## NaTi2CSb [P4/mmm]
PBEsol results
volume: 16.1 Å³ per atom

## Sr4SiIBr3 [P-43m]
PET-OMat-S (machine-learned potential) results
lowest optical phonon at the zone centre (negative if imaginary): 43.92 cm⁻¹

## lithium gallium chloride (LiGaCl4) [C2/m], +3% uniaxial strain along [010], other dimensions held
PBE+D3(BJ) results
mean distance to the nearest neighbour: 2.386 Å
shortest distance from Ga to its first shell of neighbours: 2.284 Å
longest distance from Ga to its first shell of neighbours: 2.485 Å

## GaAlNP [Pm]
PET-OMat-S (machine-learned potential) results
shear modulus (Hill average): 56.56 GPa
Young's modulus (Hill average): 143.1 GPa
Poisson's ratio (Hill average): 0.265
Vickers hardness (empirical estimate): 8.541 GPa
longitudinal speed of sound in a polycrystal: 6.874 km/s
transverse speed of sound in a polycrystal: 3.885 km/s

## Mn2CrAs2O9 [Iba2]
r2SCAN results
largest spin moment on one atom: 4.520 μB

## ordered Hf0.125Ti0.875N [P2/m]
PBE results
density of states within about 0.4 eV of the Fermi level: 0.401 states/eV per atom

## perovskite CsCaF3
PBE results
remark: doubtful: it includes the strain energy of another functional's geometry
formation energy: -3.44 eV per atom

## strontium titanium bismuth oxide (Sr2TiBiO6) [P4/mmm]
LDA results
density of states within about 0.2 eV of the Fermi level: 0.092 states/eV per atom
shear modulus (Hill average): 78.48 GPa
Young's modulus (Hill average): 202.5 GPa
elastic constant C11: 269.0 GPa
elastic constant C12: 135.7 GPa
elastic constant C13: 82.41 GPa

## ordered Sn0.5Ge0.25Si0.25O2 [Cmm2], +1.5% biaxial strain in the (010) plane
rigid-ion Morse (force field) results
lowest optical phonon at the zone centre (negative if imaginary): 126.7 cm⁻¹

## HfTa3C4 [Pm-3m]
PBEsol results
density of states within about 0.2 eV of the Fermi level: 0.286 states/eV per atom

## ordered Ta0.5Nb0.5WSe4 [Pm]
PBE results
remark: doubtful: it includes the strain energy of another functional's geometry
formation energy: -0.38 eV per atom

## barium nickel tin oxide (Ba5NiSn3O12) [P31m]
r2SCAN results
calculated gap between filled and empty bands at the mesh's k-points, which can be wider than the band gap (0 if under 0.1 eV): 1.81 eV

## 1T-HfSe2 [P-3m1], -4.5% biaxial strain in the (0001) plane
PBE+D3(BJ) results
volume: 22.5 Å³ per atom

## Li8Te3O [Pm-3m]
revPBE results
mean electron effective mass: 0.39 electron masses

## molybdenum tungsten oxide (MoWO5) [I4mm]
PET-OMat-S (machine-learned potential) results
remark: without LO-TO splitting
highest zone-center phonon frequency: 936 cm⁻¹

## intermetallic PtTaRu2 [Fm-3m]
SCAN results
volume: 14.9 Å³ per atom

## Pb2LaTaO6 [Pmm2]
SevenNet-0 (machine-learned potential) results
volume: 18.1 Å³ per atom

## zinc gallium scandium oxide (Zn2GaSc3O8) [R-3m], on the lattice of Zn2GaAl3O8
PBEsol results
mean distance to the nearest neighbour: 1.895 Å
mean distance from the Sc site to its 6 nearest neighbours: 2.003 Å

## ordered In0.5Ga0.5Te [P-6m2]
HSE06@PBE results
calculated band gap: 0.75 eV

## intermetallic TaW2 [Fmmm], +1.5% biaxial strain in the (001) plane
PBE results
volume: 17.0 Å³ per atom

## Ca2MgH4Sb2O10 [P-1]
LDA results
mean electron effective mass: 0.45 electron masses

## WHfSi2O8 [Imm2], +2% biaxial strain in the (001) plane, other dimensions held
r2SCAN results
remark: doubtful
energy relative to the unstrained cell: 12.27 meV/atom

## barium nickel fluoride (BaNiF4) [Cmc21], -1.5% uniaxial strain along [100]
PBEsol results
largest spin moment on one atom: 1.684 μB
energy relative to the unstrained cell: 1.071 meV/atom
uniaxial stress, positive in tension: -1.533 GPa
experimental value: unstrained BaNiF4 (Cmc21): ordered moment 1.96 μB (for Ni, 4.2 K, powder neutron diffraction)

## NbTiSi4 [C2/m], +0.75% biaxial strain in the (001) plane
PBEsol results
volume: 14.5 Å³ per atom